DFT results

We ran PBEsol on monoclinic Au2Na2SeS5 (C2) and found that its computed minimum direct energy gap is 1.601 eV.
When orthorhombic Ba3SiSe (Imma) is calculated with LDA (remark: doubtful: the gap is so narrow that the bands may be crossed or inverted), the computed minimum direct energy gap is 0.196 eV.
When marcasite FeS2 (Pnnm) (+2.4% uniaxial strain along [010], other dimensions held) is calculated with optB88-vdW, the computed minimum direct energy gap is 1.144 eV.
We ran HSE06 on CdPb2Sn3Te5Se (Cm) (on the lattice of MgPb2Sn3Te5Se) and found that its computed minimum direct energy gap is 1.010 eV.
We ran revPBE0 on monoclinic KBrCl6 (C2/m) (+1.5% [100]/[010] shear strain) (remark: doubtful: the step to a band edge, which was taken from another method's bands, may not hold here) and found that its computed minimum direct energy gap is 4.123 eV.
We ran HSE06 on orthorhombic CdBa3O4 (Cmmm) and found that its computed minimum direct energy gap is 2.980 eV.
Experimentally, unstrained BeTe (zinc blende, F-43m) has a smallest direct gap of 4.1 eV (300 K, optical reflection). When BeTe (F-43m) (-1.2% uniaxial strain along [110]) is calculated with M08-SO, the computed minimum direct energy gap is 6.360 eV.
We ran HSE06 on triclinic CdAgCuSiSe2Te2 (P1) (fixed CuAgCdGeSe2Te2 cell) and found that its computed minimum direct energy gap is 1.136 eV.
When tetragonal ZnPb2MgS4 (I-4) is calculated with LDA (remark: doubtful: the cell's symmetry or starting geometry may have kept it from a lower structure), the computed minimum direct energy gap is 1.681 eV.
We ran HSE06 on monoclinic Cu2B2S3Se (Pc) (ε_[100] = -3%, uniaxial) and found that its computed minimum direct energy gap is 2.411 eV and its median energy of optical transitions is 6.687 eV.
When monoclinic Al2GaInBP5 (Cm) is calculated with B1WC, the computed minimum direct energy gap is 1.466 eV.
When tetragonal NS2 (P42nm) (at a pressure of 2 GPa) is calculated with PBEsol+D3, the computed minimum direct energy gap is 1.485 eV.
When MgZn2O3 (alloy, P63mc) is measured, the band gap is 3.99 eV (film, optical transmission). When MgZn2O3 (I-4m2) is calculated with PBEsol, the computed minimum direct energy gap is 1.373 eV.
We ran B1WC on monoclinic Sn2ZrS4Se2 (C2/m) and found that its computed minimum direct energy gap is 1.376 eV.
We ran RS-DDH on tetragonal NbHf2ScO8 (I-4m2) (fixed AlHf2NbO8 cell) and found that its computed minimum direct energy gap is 4.949 eV.
When Cd2Mg6S5Te3 (P3m1) (+1% biaxial strain in the (0001) plane, other dimensions held) is calculated with HSE06, the computed minimum direct energy gap is 1.404 eV, the hole eff. mass (directional harmonic avg.) is 0.385 m₀, the strain energy is 1.681 meV/atom and the average in-plane stress (σxx + σyy)/2 (tensile > 0) is 1.066 GPa.
We ran N12-SX on rhombohedral ZrPbO3 (R-3) (ε_[0001] = +1.5%, uniaxial) and found that its computed minimum direct energy gap is 4.889 eV.
We ran revM11 on orthorhombic MgSrSi (Pnma) (under uniaxial strain of +2% in the [100] direction, other dimensions fixed) and found that its computed minimum direct energy gap is 4.404 eV.
We ran HSE06 on trigonal Zn2Mg4S3Te3 (P3m1) (at a pressure of 3 GPa) and found that its computed minimum direct energy gap is 2.409 eV and its hole eff. mass (directional harmonic avg.) is 0.403 m₀.
When C2H4N2S2 (P21/c) (at 4 GPa) is calculated with rVV10, the computed minimum direct energy gap is 2.062 eV.
We ran evGW0@PBEsol on hexagonal Bi2Si3O9 (P63/m) and found that its computed minimum direct energy gap is 5.657 eV.
We ran GW (G0W0 from r2SCAN) on trigonal Zn3Hg3SSe5 (P3m1) ((0001) in-plane biaxial strain of +3.6%) and found that its computed minimum direct energy gap is 0.413 eV.
When monoclinic SnBaSb2O8 (C2/m) is calculated with HSE06, the computed minimum direct energy gap is 3.714 eV.
When Ag4Y3SbO4S4 (I4mm) is calculated with HSE06, the computed minimum direct energy gap is 2.616 eV.
We ran rMS-RPBEl on CsNO2 (P3121) and found that its computed minimum direct energy gap is 2.933 eV.
Measurements on TlSbP2S6 (P21) find a band gap of 2.34 eV (powder, diffuse reflectance). We ran M05 on monoclinic TlSbP2S6 (P21) and found that its computed minimum direct energy gap is 3.827 eV.
We ran r2SCAN+D3(BJ) on triclinic C38H52N2O2 (P-1) and found that its computed minimum direct energy gap is 2.237 eV.
When C20H14F4O4 (P-1) is calculated with DD-r2SCANH, the computed minimum direct energy gap is 5.044 eV.
When Ga2BN3 (Imm2) (at 5 GPa) is calculated with evGW@r2SCAN, the computed minimum direct energy gap is 4.768 eV.
We ran RS-DDH on La2Zr2O7 (Fd-3m) (+1.2% biaxial strain in the (111) plane) and found that its computed minimum direct energy gap is 6.175 eV.
We ran GW (G0W0 from r2SCAN) on triclinic C2BrNO (P-1) (fixed C2ClNO cell) and found that its computed minimum direct energy gap is 5.799 eV.
When K2UO4 (I4/mmm) is calculated with TASK, the computed minimum direct energy gap is 2.511 eV.